According to LDA, spinel Tm2CdS4 has a net moment of 0.5 μB per atom. According to PBE, tetragonal Pb2RuSnO6 in I4/m, no. 87 has a net moment of 0.2 μB per atom. At the AM05 level, a (11-20) film of CoPd (about 8 Å thick, with Pt for the outermost Pd) shows a net moment of 1.2 μB per atom. According to PBE, a two-dimensional (2D) nanosheet of TiCrBr3Cl3 has a net moment of 0.5 μB per atom. At the PBEsol level, tetragonal KFe2As2 in I4/mmm, no. 139 shows a net moment of 0.3 μB per atom. According to r2SCAN, tetragonal NbMo3Co8 in P-4m2, no. 115 has a net moment of 1.3 μB per atom. According to r2SCAN, the L12 Pt3Mn(111) surface in Pm-3m, no. 221 (d_slab = 11.3 Å) has a net moment of 1.2 μB per atom. At the PBEsol level, the orthorhombic ScMnNi2P2(010) surface in Pmc21, no. 26 (d_slab = 6.9 Å) shows a net moment of 0.5 μB per atom. According to PBE, the cubic Co(110) surface in Fm-3m, no. 225 (d_slab = 15.0 Å) has a net moment of 1.7 μB per atom. At the MS2 level, the (001) surface of FeB in Pnma (5.9 Å film) shows a net moment of 1.0 μB per atom. According to LDA, orthorhombic CoNiSi2 in Pmm2, no. 25 has a net moment of 0.0 μB per atom. At the PBEsol level, the cubic CrAu3(111) surface in Pm-3m, no. 221 (d_slab = 9.3 Å) shows a net moment of 1.1 μB per atom. According to PBEsol, tetragonal FeCo3PtNi3 in P-4m2, no. 115 has a net moment of 1.2 μB per atom. At the r2SCAN level, the tetragonal MnNiAl2(110) surface in P4/mmm, no. 123 (d_slab = 7.9 Å) shows a net moment of 0.8 μB per atom. At the LDA level, the rutile-type CrO2(100) surface (d_slab = 6.6 Å) shows a net moment of 0.7 μB per atom. At the PBEsol level, the tetragonal V2MnCo(110) surface in P4/mmm, no. 123 (d_slab = 6.1 Å) shows a net moment of 0.1 μB per atom. At the revPBE level, the (111) surface of L12 Fe3Pd in Pm-3m (6.5 Å film) shows a net moment of 2.2 μB per atom. At the PBE level, the L12 Ni3Mn(111) surface in Pm-3m, no. 221 (d_slab = 8.1 Å) shows a net moment of 1.3 μB per atom. At the WC level, a two-dimensional (2D) nanosheet of VCrBr6 shows a net moment of 0.6 μB per atom. According to PBE, Ni in Fm-3m has a net moment of 0.6 μB per atom. As measured, Ni (Fm-3m) has a saturation moment per atom of 0.604 μB (fcc, 0 K). At the PBEsol level, a (100) film of PdNi5 (about 8 Å thick ({110} on the underlying cubic axes), with Mn for the outermost Ni) shows a net moment of 1.7 μB per atom. At the r2SCAN level, cubic VPt3 in Pm-3m, no. 221 shows a net moment of 0.3 μB per atom. Experimentally, it has a saturation moment per atom of 0.025 μB (4.2 K, high-field magnetization to 150 kOe). According to LDA, the orthorhombic VTiO4(100) surface in Cmmm, no. 65 (d_slab = 6.5 Å) has a net moment of 0.2 μB per atom. At the PBEsol+U level, cubic Cs2MnHgF6 in Fm-3m, no. 225 shows a net moment of 0.3 μB per atom. According to LDA, the B20 MnSi(001) surface (d_slab = 6.8 Å) has a net moment of 0.9 μB per atom. According to optB88-vdW, tetragonal RuRhCo2 in P4/mmm, no. 123 has a net moment of 0.6 μB per atom. At the PBEsol level, the rhombohedral NiPt(10-10) surface in R-3m, no. 166 (d_slab = 4.6 Å) shows a net moment of 0.6 μB per atom. According to PBE, the (11-20) surface of MnSb in P63/mmc (6.0 Å film) has a net moment of 1.7 μB per atom. According to PBEsol, a two-dimensional (2D) nanosheet of scacchite (MnCl2) in R-3m, no. 166 (3L) (remark: not the ground state) has a net moment of 1.7 μB per atom. At the PBEsol level, a (001)-oriented slab of CoPt (~9 Å slab cut parallel to {10-10} of the hexagonal parent structure, with Fe occupying the outermost Pt sites) shows a net moment of 1.7 μB per atom. At the PBE level, cubic Fe in Im-3m, no. 229 shows a net moment of 2.0 μB per atom. When Fe (Im-3m) is measured, the saturation moment per atom is 2.219 μB (bcc, extrapolated to 0 K). At the PW91 level, the (110) surface of RuFe2Ni in P4/mmm (8.4 Å film) (remark: doubtful: the cells may differ in a second way, such as a distortion that only some of them made, so their differences needn't come from the stated change) shows a net moment of 1.2 μB per atom.